DFT results

Crystal	Space group	System	Functional	Remark	Result	expt.
magnesium orthosilicate (Mg2SiO4)	Fddd	(001) facet, slab thickness = 5.4 Å	HSE06	-	mean NN distance 1.747 Å; distance between the top and bottom atomic planes of the slab 4.170 Å; shortest nearest-neighbor distance 1.623 Å	-
AlB3N4	P-43m	neutral V_Al, 64-atom supercell, elemental reference states	N12	-	defect formation enthalpy ΔHf 5.93 eV	-
Ga7Te10	R32	Si substituting for Te (site 5 of 5), 1 in 20	RS-DDH	-	calculated width of the largest electronic gap close to EF 1.193 eV; calculated E_LUMO − E_HOMO 1.193 eV	-
Nb2Pd	P4/nmm	V substituting for Nb (next to 13 Nb and 1 Pd), 1 in 16	HSE06	-	DOS near EF (about ±0.4 eV) 0.632 states/eV per atom	-
PdCo6Fe(11-20) surface	P3m1	slab thickness = 6.3 Å	HSE12	doubtful: the run may have ended in a false, metastable or unconverged electronic or spin state	magnetization M 1.94 Bohr magnetons per atom	-
Zn5Hg2S6Te	R3m	neutral V_Hg (site 1 of 2), periodic cell with 42 atoms	r²SCAN	-	mean radial displacement of the defect's first coordination shell (positive outward) -0.274 Å; displacement d_max of the most displaced host atom 0.311 Å	-
calcium tungstate (CaWO4)	I4_1/a	(101) facet, slab thickness = 14.2 Å	r²SCAN	doubtful: the cell isn't fully relaxed	ionisation energy 6.39 eV	-
InBaP(100) surface	Pnma	slab thickness = 11.4 Å	optB88-vdW	-	DOS near EF (about ±0.2 eV) 0.440 states/eV per atom	-
GaCd2AgO4(100) surface	I-42m	slab thickness = 10.2 Å	LDA	-	ionisation energy 6.83 eV	-
Cs2CuAuI6	I4/mmm	(100) surface, 4.0 Å film	r²SCAN	-	surface formation energy 0.13 J m⁻²	-
LaMnO3	R-3c	-	r²SCAN	-	average volume per atom 12.0 Å3/atom	volume 11.80 Å³/atom (diffraction)
Sn2Si9C	P3m1	neutral Si_Sn (next to 3 C and 1 Si), periodic cell with 36 atoms	WC	-	DOS near EF (about ±0.4 eV) 0.139 states/eV per atom	-
CaPdMnGe2	I-4m2	(100) surface, 6.2 Å film	HSE06	doubtful: it includes the strain energy of another functional's geometry	surface formation energy 1.17 J m⁻²	-
Sb6S2Se4Te3	P1	neutral V_S (site 1 of 2), periodic cell with 30 atoms	HSE06+D3(BJ)	-	calculated width of the largest electronic gap close to EF 0.431 eV; calculated E_LUMO − E_HOMO 0.431 eV	-
Al4ZnAg3Sr2	P-4m2	Pb_Al (site 1 of 3), doped with 12.5% lead	r²SCAN	-	DOS near EF (about ±0.4 eV) 0.431 states/eV per atom	-
Y5Pd4In	P4/mmm	(110) surface, 7.4 Å film	HSE06	doubtful	DOS near EF (about ±0.2 eV) 0.497 states/eV per atom	-
NiTa2S4	P-3m1	two-dimensional crystal, 1-layer-thick film	r²SCAN+rVV10	doubtful: differences from other cells or methods may come from unequal k-meshes, smearings or other settings	max. atomic spin moment ms 0.923 μB	-
ZrTeHI	R3m	sheet, 1 layer	r²SCAN+D3(BJ)	doubtful	electron affinity χ 2.74 eV	-
CdCl2-type nickel dioxide	-	two-dimensional crystal, 2-layer slab	rVV10	-	electron affinity χ 7.16 eV	-
Cd4HgSe5	R3m	(11-20) surface, 4.3 Å film	HSEsol	-	electron affinity χ 3.74 eV	-
AgH2SO5	P-1	neutral V_H (site 1 of 2), periodic cell with 36 atoms	LDA	doubtful: the cells may be in different spin or electronic states, so their differences needn't come from the stated change	calculated width of the largest electronic gap close to EF 3.202 eV	-
Ag6RbCsS4	C2/m	-	r²SCAN	-	ΘD (elastic) 136.4 K	-
IrNbRu3Cu3	P3m1	-	r²SCAN	-	E_f 0.01 eV/atom	-
ordered Hf0.5Ti0.5Mn2	F-43m	-	r²SCAN	doubtful	a-axis lattice constant 6.905 Å	-
Os4YLa	F-43m	neutral V_La, 48-atom supercell, elemental reference states	SevenNet-l3i5 (machine-learned potential)	-	defect formation enthalpy ΔHf 2.29 eV	-
Ni3Co8Rh5	P3m1	-	BEEF-vdW	doubtful: it includes the strain energy of another functional's geometry	E_f 0.08 eV/atom	-
AuV6(10-10) surface	R-3	slab thickness = 6.4 Å	HSE06	-	DOS near EF (about ±0.2 eV) 0.714 states/eV per atom	-
W2Nb5(100) surface	I4/mmm	slab thickness = 4.8 Å	HISS	-	work function φ 3.56 eV	-
Sn7Si5	Cm	-	r²SCAN	-	G_Hill 28.39 GPa; polycrystalline Young's modulus (Hill) 71.69 GPa; Γ-point frequency of the computational cell's topmost phonon branch 411.8 cm^-1; enthalpy of mixing ΔH_mix with respect to pure Cmcm silicon and Cmcm tin 126.9 meV atom⁻¹; Poisson's ratio (Hill) 0.262; Vickers hardness predicted by an empirical model 4.287 GPa	-
HfMgAs	Fmmm	-	MS-PBEl	-	average volume per atom 20.0 Å3/atom	-
Ga4Ir2Sc(0001) surface	R-3m	slab thickness = 13.8 Å	r²SCAN	-	mean NN distance 2.575 Å; distance between the top and bottom atomic planes of the slab 12.34 Å; shortest nearest-neighbor distance 2.516 Å	-
V5TaC6	C2/m	neutral Vac_C (site 2 of 2), 36-atom supercell, elemental reference states	HSE06	doubtful: it includes the strain energy of another functional's geometry	defect formation enthalpy ΔHf -0.69 eV	-